BiSe [F-43m, No. 216]
functional: PBE+D4
remark: doubtful: it includes the strain energy of another functional's geometry
ΔHf: 0.16 eV/atom
experiment: BiSe (P-3m1): formation enthalpy = -48.1 kJ/mol (298.15 K, direct synthesis calorimetry)

RbAgF3 [Pm-3m, No. 221], Pm-3m starting model
functional: LDA
ΔHf: -2.03 eV/atom

Ti4Mo2CN [P-3m1, No. 164]
functional: PBEsol
remark: doubtful: it includes the strain energy of another functional's geometry
ΔHf: -0.65 eV/atom

Cu3AgI4 [P-43m, No. 215]
functional: PBEsol
ΔHf: -0.29 eV/atom

ReWMoO9 [P2/m, No. 10]
functional: revTPSS
remark: doubtful: it includes the strain energy of another functional's geometry
ΔHf: -1.69 eV/atom

In3GaTe2Se2 [P3m1, No. 156]
functional: PBEsol+D3(BJ)
remark: doubtful: it includes the strain energy of another functional's geometry
ΔHf: -0.29 eV/atom

Sn4S3Se5 [Cm, No. 8], Cm atomic arrangement with 46% mixed pairs
functional: r2SCAN+D3(BJ)
remark: doubtful: it includes the strain energy of another functional's geometry
ΔHf: -0.49 eV/atom

CoPt [P6_3/mmc, No. 194]
functional: PBEsol
ΔHf: -0.01 eV/atom
experiment: CoPt (P4/mmm): formation enthalpy = -25 kJ/mol (thermochemical compilation)

Bi2SbTe3 [P-3m1, No. 164]
functional: r2SCAN
ΔHf: -0.02 eV/atom

Hf2V2Si3Ge [Pm, No. 6]
functional: PBE
remark: doubtful: it includes the strain energy of another functional's geometry
ΔHf: -0.44 eV/atom

TiWCu2 [Pmm2, No. 25]
functional: AM05+SOC
remark: doubtful: it includes the strain energy of another functional's geometry
ΔHf: 0.24 eV/atom

Ag3Cu3Sn2 [Pmm2]
functional: PET-OMat-S (machine-learned potential)
ΔHf: 0.05 eV/atom